Within PET-OMat-S (machine-learned potential), Ca<sub>2</sub>Cd<sub>3</sub>Cu<sub>2</sub> (space group C2/m) (+0.8% biaxial strain in the (001) plane) is found to have a volume per atom of 22.4 Å^3/atom.
SiO<sub>2</sub> (space group Pnma) was studied in DFT (PBEsol), where its volume per atom equals 11.8 Å^3/atom. As measured, SiO2 (P3121) has a volume of 12.58 Å³/atom (diffraction).